First-principles data

[rVV10] Ge3Se2S (P-1) (remark: doubtful: it relaxed to a cell whose proportions differ from the given one's by over 8%): volume = 25 Å³/atom
[HSE06 hybrid DFT] Ga7AlN5As3 (P3m1), biaxially strained by -4.5% in the (0001) plane: volume = 14 Å³/atom
[BLYP] CaPd2GeSi (I4mm): volume = 20 Å³/atom
[r2SCAN meta-GGA] TiInSeS (R3m): volume = 22 Å³/atom
[AM05] Al3B3As4Sb2 (P3m1), biaxially strained by -0.75% in the (0001) plane: volume = 20 Å³/atom
[DFT (PBEsol)] TaMo2CrN2 (P4mm): volume = 12 Å³/atom
[rVV10] SeO2 (Pmc21), +3% uniaxial strain along [010] (remark: doubtful: it relaxed to a cell whose proportions differ from the given one's by over 8%): volume = 15 Å³/atom; vs experiment: unstrained SeO2 (P42/mbc): volume = 14.65 Å³/atom (173 K, diffraction)
[PET-MAD-S 1.6 (machine-learned potential)] B20 nickel monosilicide, +1.2% uniaxial strain parallel to [001]: volume = 11 Å³/atom; vs experiment: unstrained NiSi (Pnma): volume = 12.10 Å³/atom (diffraction)
[DFT-LDA] antiperovskite Ba3SnO: volume = 30 Å³/atom; vs experiment: volume = 32.34 Å³/atom (diffraction)
[DFT-LDA] lithium hexafluorobismuthate (P312): volume = 12 Å³/atom; vs experiment: LiBiF6 (R-3): volume = 13.55 Å³/atom (diffraction)
[r2SCAN meta-GGA] Sc3Ga4Si2 (P-62m): volume = 17 Å³/atom
[rVV10] SrPb2O2Br2 (C2/m): volume = 26 Å³/atom
[HISS] quaternary Heusler MnCoNiSn (F-43m), biaxially strained by +1% in the (001) plane: volume = 14 Å³/atom
[r²SCAN+rVV10] TiTa2NbC2 (Pm): volume = 14 Å³/atom
[HSE06 hybrid DFT] strontium dibromide (Pnma): volume = 36 Å³/atom; vs experiment: volume = 37.65 Å³/atom (diffraction)
[DFT (PBEsol)] Ca4Cd4Si3Ge (I4mm): volume = 23 Å³/atom